DFT results

## Bi₆O₈Se [#148]
DFT (PBEsol) results
average volume per atom: 18 Å3/atom

## Ga₂SbPAs₂ [#156], cell parameters taken from Ga₂AlPAs₂
mTASK results
electronic density of states near the Fermi level (within about 0.4 eV): 0.182 states/eV per atom

## IrPd₃Ge₄ [#6]
SevenNet-l3i5 (machine-learned potential) results
lowest optical-branch frequency at the BZ center (negative for an imaginary mode): 64.36 1/cm

## BSe [#194]
hybrid DFT (HSE06) results
electronic density of states near the Fermi level (within about 0.2 eV): 0.156 states/eV per atom
mean Fermi velocity ⟨v_F⟩: 12.77 10⁵ m/s

## COS [#160]
HSE06+D3(BJ) results
formation energy: -0.5 eV/atom

## In₂Al₆N₅As₃ [#156]
DFT (r2SCAN) results
electronic density of states near the Fermi level (within about 0.4 eV): 0.141 states/eV per atom

## PbSrBiSbO₆ [#216]
hybrid DFT (HSE06) results
formation energy: -1.6 eV/atom

## Ni₂Co₂PtAl₅ [#12], cell parameters taken from Ir₂Co₂PtAl₅
DFT (PBEsol) results
mean nearest-neighbour (NN) spacing: 2.505 Å
average Ni-site bond length (14 nearest neighbors): 2.724 Å

## Cs2AgCuBr6 [I4/mmm], +3% biaxial strain in the (001) plane
DFT (PBEsol) results
ΔE vs. the undeformed cell: 7.981 meV atom⁻¹
half-trace of the in-plane stress tensor (compression negative): 1.304 GPa

## CuPt-ordered Ga₂PAs, under 2 GPa pressure
DFT (PBEsol) results
remark: without LO-TO splitting
top zone-centre optical mode: 361 1/cm

## Hg₃Zn₄Te₇ [#8]
Stillinger-Weber (force field) results
average volume per atom: 31 Å3/atom

## W2MoSiC4 [P3m1], P3m1 order with 10% unlike pairs
DFT (r2SCAN) results
average volume per atom: 12 Å3/atom

## Ta₇Cu₆ [#166], under biaxial strain of +0.5% in the (0001) plane
DFT (PBEsol) results
electronic density of states near the Fermi level (within about 0.4 eV): 0.773 states/eV per atom
ΔE vs. the undeformed cell: 0.718 meV atom⁻¹
half-trace of the in-plane stress tensor (compression negative): 1.818 GPa

## PbTl2Se2O8 [R-3m]
r2SCAN+rVV10 results
remark: doubtful
directionally averaged hole effective mass (harmonic mean): 2.494 m_e

## CrRh2S4 [Fd-3m]
DFT (LDA) results
electronic density of states near the Fermi level (within about 0.4 eV): 0.639 states/eV per atom
maximum spin magnetic moment on a single atom: 3.089 Bohr magnetons

## Ir₇Ni [#225]
PET-OMat-S (machine-learned potential) results
Hill shear modulus: 175.4 GPa
Hill-averaged Young's modulus: 442.6 GPa
C11: 491.3 GPa
C12: 218.4 GPa
C44: 207.5 GPa
Poisson's ratio (Voigt–Reuss–Hill average): 0.262

## B-Ta₂O₅ [#15], under biaxial strain of +2% in the (100) plane
DFT (PBEsol) results
average volume per atom: 12 Å3/atom
measured: unstrained Ta2O5 (Pmmm): volume = 12.73 Å³/atom (diffraction)

## Cs₂NaIrO₆ [#225]
DFT (PBEsol) results
electron effective mass: 0.95 m_e

## Sr₂CoZnO₂S₂ [#156]
hybrid DFT (HSE06) results
crystal density: 4.271 g/cm^3
mean nearest-neighbour (NN) spacing: 2.143 Å
a-axis lattice constant: 3.921 Å
c lattice constant: 11.55 Å
average S-site bond length (3 nearest neighbors): 2.414 Å

## CaV2O4 [Pnma]
DFT (PBEsol) results
spin polarization near the Fermi level: 88.23 %
maximum spin magnetic moment on a single atom: 1.482 Bohr magnetons
measured: ordered moment = 1.06 μB (CaFe2O4 type, powder, for V, 4.2 K, neutron diffraction)

## BaBiF₆ [#166], under 4 GPa pressure
DFT (r2SCAN) results
volumetric strain: -5.904 %

## In₂RuAlO₆ [#148], cell parameters taken from Bi₂RuAlO₆
DFT (PBEsol) results
electronic density of states near the Fermi level (within about 0.2 eV): 0.445 states/eV per atom
spin polarization near the Fermi level: -97.47 %
maximum spin magnetic moment on a single atom: 0.786 Bohr magnetons

## Sr₄Te₃S [#221], under uniaxial strain of -1% in the [001] direction
DFT (PBEsol) results
crystal density: 4.705 g/cm^3
mean nearest-neighbour (NN) spacing: 3.208 Å
shortest Te–X distance (X in the first shell): 3.208 Å
d_max from Te to its first coordination shell: 3.244 Å
average strain perpendicular to the loading direction: 0.112 %

## SrAl₆Zn₄ [#187]
DFT (PBEsol) results
bulk elastic modulus: 70 GPa